Simulation summary

r2SCAN gives Er3Mg4 (I4/mmm) an average volume per atom of 26.0 Å³ per atom. r2SCAN+rVV10 gives Sc₅Te₄ (I4/m) an average volume per atom of 26.7 Å³ per atom. r2SCAN predicts that GaNi₃Mn (C2/m) has an average volume per atom of 11.6 Å³ per atom. Experiment gives YVO3 (Pnma) a volume of 11.14 Å³/atom (diffraction). r2SCAN predicts that YVO3 (Pnma) has an average volume per atom of 11.2 Å³ per atom. r2SCAN+rVV10 gives K3In4Bi4 (Immm) an average volume per atom of 34.3 Å³ per atom. r2SCAN+rVV10 predicts that RuAg₂₄P₇Te₃₂ (P1) has an average volume per atom of 28.8 Å³ per atom. r2SCAN+U predicts that Cu16In7BO32 (C2) has an average volume per atom of 10.2 Å³ per atom. r2SCAN gives Ba2ScPt7As3 (I-4m2) an average volume per atom of 19.8 Å³ per atom.